spinel Ga2CdO4 (#227)
functional: r²SCAN
volume per atom: 11.4 A^3/atom

monoclinic B15PN16 (#12)
functional: HSE06+D3
volume per atom: 9.5 A^3/atom

tetragonal Al2IrFe2 (#139)
functional: r²SCAN
volume per atom: 12.8 A^3/atom

triclinic Mg4TlTe30O65 (#1)
functional: r²SCAN
volume per atom: 14.8 A^3/atom

trigonal Ti4Pd2N3 (#164)
functional: r²SCAN
volume per atom: 11.6 A^3/atom

ZnGeP2 (P-4m2)
functional: r2SCAN+rVV10
volume per atom: 19.7 A^3/atom
lab value: ZnGeP2 (I-42d): volume 20.05 Å³/atom (diffraction)

orthorhombic InCuSrS3 (#63)
functional: r2SCAN+rVV10
volume per atom: 20.5 A^3/atom

orthorhombic ZrBa2Si2 (#72)
functional: r2SCAN+rVV10
volume per atom: 33.9 A^3/atom

monoclinic La6N2H4As5 (#14)
functional: r2SCAN+D4
volume per atom: 22.1 A^3/atom

Ba4HfTi3O12 (I4mm)
functional: HSE
volume per atom: 13.2 A^3/atom

monoclinic CuSi17As3 (#6)
functional: r²SCAN
volume per atom: 20.7 A^3/atom

cubic RhAsSe (#198)
functional: r2SCAN+rVV10
volume per atom: 17.5 A^3/atom

trigonal Ta32BeSr7O88 (#143)
functional: r²SCAN
volume per atom: 13.1 A^3/atom

K4SnSe4 (Pnma)
functional: r²SCAN
volume per atom: 35.1 A^3/atom

triclinic SnZr7O16 (#1)
functional: r²SCAN
volume per atom: 11.8 A^3/atom

Cu2HgGeTe2S2 (Fmm2)
functional: r2SCAN+rVV10
volume per atom: 23.7 A^3/atom